DFT results

1. AgCdGaTe3 (Cc): r²SCAN+rVV10 G-modulus 15 GPa, Young's modulus 41 GPa
2. AgAsIn2Se2 (Cm): r²SCAN+rVV10 G-modulus 17 GPa, Young's modulus 46 GPa
3. AlCuGeS4 (I-4): r²SCAN+rVV10 G-modulus 35 GPa, Young's modulus 86 GPa
4. LaPdAl3 (I4mm): DFT-r2SCAN G-modulus 47 GPa, Young's modulus 119 GPa
5. KMo3Se3 (P6_3/m): DFT-r2SCAN G-modulus 20 GPa, Young's modulus 51 GPa
6. Ca2HSb (Cmcm): DFT-r2SCAN G-modulus 28 GPa, Young's modulus 68 GPa
7. B4Co3Fe (Pm): DFT-r2SCAN G-modulus 157 GPa, Young's modulus 400 GPa
8. ScTe2 (P-3m1): r²SCAN+rVV10 G-modulus 5 GPa, Young's modulus 15 GPa
9. Al8O14Si (Pmc2_1): DFT-r2SCAN G-modulus 74 GPa, Young's modulus 184 GPa
10. In2S2Te (I4_1md): r²SCAN+rVV10 G-modulus 13 GPa, Young's modulus 33 GPa
11. C49 Si2Ti (Cmcm): DFT-r2SCAN G-modulus 115 GPa, Young's modulus 270 GPa [experiment: Si2Ti (C49, Cmcm): Young's modulus = 142 GPa (film, wafer curvature); Si2Ti (Fddd): shear modulus = 116.9 GPa (single crystal, Hill average of Nakamura's measured elastic constants)]
12. YMn8Ga4 (I-4m2): DFT-r2SCAN G-modulus 57 GPa, Young's modulus 127 GPa
13. F5SrTl (C2/c): DFT-r2SCAN G-modulus 33 GPa, Young's modulus 88 GPa
14. MoO2 (Pnma): r²SCAN+U G-modulus 78 GPa, Young's modulus 205 GPa
15. Re3Co (P63/mmc): DFT-r2SCAN G-modulus 178 GPa, Young's modulus 457 GPa
16. K3NaSe8Sn3 (P4/nbm): r²SCAN+rVV10 G-modulus 11 GPa, Young's modulus 27 GPa